DFT results

ordered NaTaSe<sub>0.5</sub>S<sub>1.5</sub> (space group #156) by PET-OMAD-S (machine-learned potential) → K<sub>0</sub> 77 GPa
vacancy-ordered double perovskite Cs<sub>2</sub>TeI<sub>6</sub>, substitutional Br impurity at the I site (Br<sub>I</sub>), on 1 of 24 sublattice sites by HSE06 → computed widest DOS gap near the Fermi level E<sub>F</sub> 2.093 eV, computed E<sub>LUMO</sub> − E<sub>HOMO</sub> 2.093 eV [measured: undoped Cs2TeI6 (Fm-3m): optical gap = 1.59 eV (UV-vis reflectance)]
In7AsSb6 (space group Cm), Pb substituting for In (site 7 of 7), 1 in 21 by LDA → density of electronic states g(E) within roughly 0.4 eV on either side of the Fermi level 0.108 states/eV per atom
Mg2PtGaO6 (space group R3), neutral Pt vacancy, 40-atom cell by vdW-DF3-opt2 → density of electronic states g(E) within roughly 0.4 eV on either side of the Fermi level 0.463 states/eV per atom
BaAg<sub>6</sub>In<sub>6</sub> (space group #12), neutral vacancy on the In sublattice (V<sub>In</sub>) (site 2 of 3), 26 atoms/cell by HSE06 → density of electronic states g(E) within roughly 0.4 eV on either side of the Fermi level 0.325 states/eV per atom
V<sub>2</sub>MoFe (space group #225) by PBEsol → density of electronic states g(E) within roughly 0.2 eV on either side of the Fermi level 0.547 states/eV per atom, Voigt–Reuss–Hill shear modulus 118.3 GPa, Hill-averaged Young's modulus 306.5 GPa, elastic constant C<sub>11</sub> 477.8 GPa, elastic constant C<sub>12</sub> 134.8 GPa, elastic constant C<sub>44</sub> 91.97 GPa
MgHf<sub>3</sub>N (space group #63), substitutional As impurity at the N site (As<sub>N</sub>), x_As = 25% by PBEsol → density of electronic states g(E) within roughly 0.4 eV on either side of the Fermi level 0.579 states/eV per atom
HgSbTeI (space group #8), (010) facet, t<sub>film</sub> = 6.4 Å by TASK → E<sub>vac</sub> − E<sub>CBM</sub> 3.77 eV
AuCu<sub>2</sub>Zn, slab cut parallel to the (110) plane, film thickness ca. 9 Å, Miller indices {101} in the underlying tetragonal lattice, Ag substitution at the outermost Au positions by PBEsol (remark: doubtful) → density of electronic states g(E) within roughly 0.2 eV on either side of the Fermi level 0.312 states/eV per atom
ScIrO<sub>4</sub> (space group #14), substitutional Co impurity at the Ir site (Co<sub>Ir</sub>), on 1 of 8 sublattice sites by r2SCAN → length of lattice vector a 7.350 Å, lattice parameter b 5.101 Å, cell length c 7.150 Å, average bond length at the dopant site (6 nearest neighbors) 1.899 Å, volume change per atom -0.994 %
SrIr<sub>2</sub>SnSb (space group #129), (100) facet, t<sub>film</sub> = 8.8 Å by r2SCAN → density of electronic states g(E) within roughly 0.2 eV on either side of the Fermi level 0.502 states/eV per atom
Ba<sub>5</sub>Pt<sub>2</sub>In (space group #69), substitutional Ge impurity at the In site (Ge<sub>In</sub>), on 1 of 4 sublattice sites by HSE06 → density of electronic states g(E) within roughly 0.4 eV on either side of the Fermi level 0.575 states/eV per atom
Ba<sub>2</sub>NiTe<sub>4</sub>O<sub>10</sub>Cl<sub>2</sub> (space group #2), substitutional N impurity at the O site (N<sub>O</sub>) (site 5 of 5), on 1 of 20 sublattice sites by PBEsol (remark: doubtful: the cell isn't fully relaxed) → substitution energy 3.63 eV
La<sub>3</sub>NiSn (space group #194) by PBEsol → ΔH<sub>f</sub> -0.46 eV atom⁻¹
ordered Ba<sub>2</sub>AuAs<sub>0.5</sub>P<sub>0.5</sub> (space group #10), neutral vacancy on the As sublattice (V<sub>As</sub>), 32 atoms/cell by DD-RSH-CAM (remark: doubtful: the k-mesh, or the interpolation on it, may be too coarse) → net μ<sub>spin</sub> per cell 3 μ_B, largest on-site spin moment 0.098 μ_B
V4Co3Os (space group Im-3m) by PBEsol → V/N 12.2 Å^3/atom
HfTa<sub>2</sub>Co<sub>4</sub>Ge<sub>2</sub>Si<sub>2</sub> (space group #71) by HSE06 → density of electronic states g(E) within roughly 0.4 eV on either side of the Fermi level 0.304 states/eV per atom
Ga3AlP2NAs (space group Pm) by PBEsol → ΔH<sub>f</sub> -0.32 eV atom⁻¹
Y<sub>4</sub>RuIr (space group #15) by optB88-vdW → density of electronic states g(E) within roughly 0.4 eV on either side of the Fermi level 0.838 states/eV per atom
Rh3CuGa4 (space group C2/m), Ir substituting for Rh (12-fold site), 1 in 12 by r²SCAN+rVV10 (remark: doubtful: it includes the strain energy of another functional's geometry) → substitution energy 0.49 eV
Ti<sub>4</sub>IrAu (space group #123), (110) facet, t<sub>film</sub> = 8.6 Å by r2SCAN → density of electronic states g(E) within roughly 0.2 eV on either side of the Fermi level 0.986 states/eV per atom
cryolite (Na<sub>3</sub>AlF<sub>6</sub>) by DD-r²SCANH → computed widest DOS gap near the Fermi level E<sub>F</sub> 13.74 eV, computed E<sub>LUMO</sub> − E<sub>HOMO</sub> 13.74 eV
CaMg<sub>5</sub>P<sub>4</sub> (space group #164), (11-20) facet, t<sub>film</sub> = 6.3 Å by HSE12s → computed band gap 1.56 eV
Ag<sub>17</sub>PdZn<sub>2</sub>Al<sub>4</sub> (space group #107) by r2SCAN → density of electronic states g(E) within roughly 0.4 eV on either side of the Fermi level 0.297 states/eV per atom
Mg<sub>2</sub>Zn<sub>3</sub>Al<sub>2</sub>, slab cut parallel to the (010) plane, film thickness ~10 Å, plane indexed on the ordered lattice, Hg replacing the outermost Mg atoms by r2SCAN → E<sub>vac</sub> − E<sub>F</sub> 4.48 eV
Sn4Te3Se (space group Pm-3m) by SevenNet-l3i5 (machine-learned potential) (remark: doubtful: the cell and its end members may not have kept one structure) → mixing enthalpy with respect to Fm-3m SnTe and Fm-3m SnSe 22.22 meV atom⁻¹
Ti<sub>3</sub>FeCoZn (space group #139) by r2SCAN (remark: doubtful) → magnetization M 0.16 Bohr magnetons per atom
SrPtZn (space group #129) by GAM (remark: doubtful: it includes the strain energy of another functional's geometry) → ΔH<sub>f</sub> -0.34 eV atom⁻¹
Ni<sub>2</sub>Zn<sub>2</sub>Ge (space group #164), (10-10) facet, t<sub>film</sub> = 10.2 Å by r²SCAN+rVV10 → E<sub>vac</sub> − E<sub>F</sub> 4.45 eV
tetragonal SrWO<sub>4</sub>, (101) facet, t<sub>film</sub> = 14.8 Å by r²SCAN+SOC → computed minimum direct energy gap 5.108 eV
Ti<sub>4</sub>In<sub>3</sub> (space group #176), (10-10) facet, t<sub>film</sub> = 13.8 Å by PET-OMat-S (machine-learned potential) → surface energy γ 1.50 J/m²
YbBr2 (space group Pbca) by DSH (remark: 4f levels left out) → computed widest DOS gap near the Fermi level E<sub>F</sub> 6.518 eV, computed E<sub>LUMO</sub> − E<sub>HOMO</sub> 6.518 eV